DFT results

2H-molybdenum ditelluride by r²SCAN+rVV10 → volume 25.7 Å3/atom; vs lab value: volume 24.96 Å³/atom (diffraction)
Ta₃Si (I4̄) by HSEsol → volume 16.5 Å3/atom
La8Pt2Se2TeS3 (C2/m), -1.5% biaxial strain in the (100) plane by PET-OMAD-S (machine-learned potential) → volume 26.3 Å3/atom
Cd₂ZnSSe₂ (Cmc2₁) by Stillinger-Weber (force field) → volume 24.9 Å3/atom
C₁₀H₁₀O₂S₂ (C2/c) by PET-OMAD-S+D3(BJ) (machine-learned potential) → volume 9.7 Å3/atom; vs lab value: volume 10.54 Å³/atom (153 K, diffraction)
LaCuGe (P6̄m2) by rVV10 → volume 22.6 Å3/atom
Co₂FeAl (Fm3̄m), (110) in-plane biaxial strain of +0.8% by DFT-r2SCAN → volume 11.5 Å3/atom
Mo₃Ru₂Ni (P6̄m2) by DFT-HSE06 → volume 13.9 Å3/atom
ilmenite-type calcium stannate, (0001) in-plane biaxial strain of -3% by DFT-r2SCAN → volume 13.0 Å3/atom; vs lab value: unstrained CaSnO3 (R-3): volume 13.29 Å³/atom (diffraction)
HfTiCSi (R3m) by SevenNet-l3i5 (machine-learned potential) → volume 14.3 Å3/atom
ordered GeS₀.₆Te₀.₄ (Immm) by DFT-PBEsol → volume 21.7 Å3/atom
NaGaTe2 (R-3m) by DFT-r2SCAN → volume 27.6 Å3/atom